First-principles data

Ge₃Sn (space group P3m1, #156)
functional: DFT (PBE)
ΔH_f: 0.1 eV per atom

Er₉Ho₃Mn₂Bi₄ (space group Pm, #6)
functional: DFT (PBE)
ΔH_f: -0.4 eV per atom

CaMg2 (space group P63/mmc)
functional: DFT (PBEsol)
ΔH_f: -0.1 eV per atom
expt.: formation enthalpy -40.18 kJ/mol (calorimetry)

BaPbZr₂O₆ (space group Pm, #6)
functional: DFT (PBEsol)
ΔH_f: -3.0 eV per atom

Sn₂S₃Se (space group P3m1, #156)
functional: DFT (LDA)
remark: doubtful: it includes the strain energy of another functional's geometry
ΔH_f: -0.2 eV per atom

Sr2CaWO6 (space group P21/c)
functional: PW91
remark: doubtful: it includes the strain energy of another functional's geometry
ΔH_f: -2.9 eV per atom

HfTiCN (space group P4/mmm, #123)
functional: DFT (PBEsol)
ΔH_f: -1.5 eV per atom

CaZn₅ (space group P6/mmm, #191)
functional: DFT (PBE)
ΔH_f: -0.2 eV per atom
expt.: formation enthalpy -138.1 kJ/mol (ξ)

InAlO₃ (space group R3̄c, #167)
functional: DFT (r2SCAN)
ΔH_f: -2.5 eV per atom

Mn2Ir3Ni3 (space group P4mm)
functional: DFT (r2SCAN)
ΔH_f: -0.2 eV per atom

Hg₂MgS₂Se (space group I4̄m2, #119)
functional: PET-OMAD-S (machine-learned potential)
ΔH_f: -0.6 eV per atom

AuGaS₂ (space group P3m1, #156)
functional: r²SCAN+D3(BJ)
ΔH_f: -0.2 eV per atom

WGe (space group P-6m2)
functional: rSCAN
ΔH_f: 0.2 eV per atom

T1-phase NaNbO₃ (space group Cmcm, #63)
functional: DFT (PBEsol)
ΔH_f: -2.6 eV per atom
expt.: NaNbO3 (Pbcm): formation enthalpy -1315.9 kJ/mol (298 K)

MgCuMn₄O₈ (space group F4̄3m, #216)
functional: DFT (PBEsol)
ΔH_f: -1.8 eV per atom

SnTi₃O₈ (space group P4̄, #81)
functional: DFT (r2SCAN)
remark: doubtful: it includes the strain energy of another functional's geometry
ΔH_f: -2.8 eV per atom

RhCoCu₄Al₆ (space group P2/m, #10)
functional: DFT (LDA)
remark: doubtful: it includes the strain energy of another functional's geometry
ΔH_f: -0.3 eV per atom

InGaSe₂ (space group P6̄m2, #187)
functional: DFT (LDA)
ΔH_f: -0.5 eV per atom

CuIn₅Se₈ (space group F4̄3m, #216)
functional: PET-OMAD-S (machine-learned potential)
ΔH_f: -0.5 eV per atom

In₂GaN₂Sb (space group Imm2, #44)
functional: PET-OMat-S (machine-learned potential)
ΔH_f: 0.1 eV per atom

ZnNS₃ (space group C2/m, #12)
functional: vdW-DF-cx
remark: doubtful: it includes the strain energy of another functional's geometry
ΔH_f: 0.0 eV per atom

InLiO (space group P4/mmm)
functional: DFT (PBE)
ΔH_f: -1.1 eV per atom

SrCeNiO₄ (space group I4mm, #107)
functional: DFT (PBE)
ΔH_f: -2.3 eV per atom

NbSn₃S₈ (space group R3̄m, #166)
functional: DFT (PBE)
ΔH_f: -0.5 eV per atom